Simulation summary

orthorhombic Co3 Mo2 Pd3 (#47)
functional: MACE-MPA-0 (machine-learned potential)
remark: without LO-TO splitting
maximum zone-center phonon frequency (no LO-TO splitting): 223 cm-1

monoclinic C6 Si5 Sn1 (#5), +0.8% biaxial strain in the (100) plane
functional: HSE06@PBE
calculated minimum direct band gap: 2.348 eV

Cl4 Hg1 Zn1, sheet
functional: PET-MAD-S 1.6 (machine-learned potential)
average two-dimensional elastic modulus E2D: 11.11 N/m

cubic F6 Pd1 Rb2 (#225)
functional: DFT-LDA
CBM effective mass: 1.86 mₑ

Nb2CuAl (Pmmm), +1% biaxial strain in the (001) plane
functional: DFT-LDA
remark: doubtful
average Fermi velocity: 3.435 10⁵ m/s

tetragonal Co2 Ga2 Hf1 (#139)
functional: MACE-MPA-0 (machine-learned potential)
lowest zone-center optical phonon frequency (negative if imaginary): 48.08 cm-1

ZrGeO4 (P21/m)
functional: SevenNet-l3i5 (machine-learned potential)
V/N: 12.0 Å3/atom
experiment: ZrGeO4 (I41/a): volume 10.41 Å³/atom (diffraction)

cubic Cd1 Li2 Pb1 (#216)
functional: revPBE
E_f: -0.23 eV atom⁻¹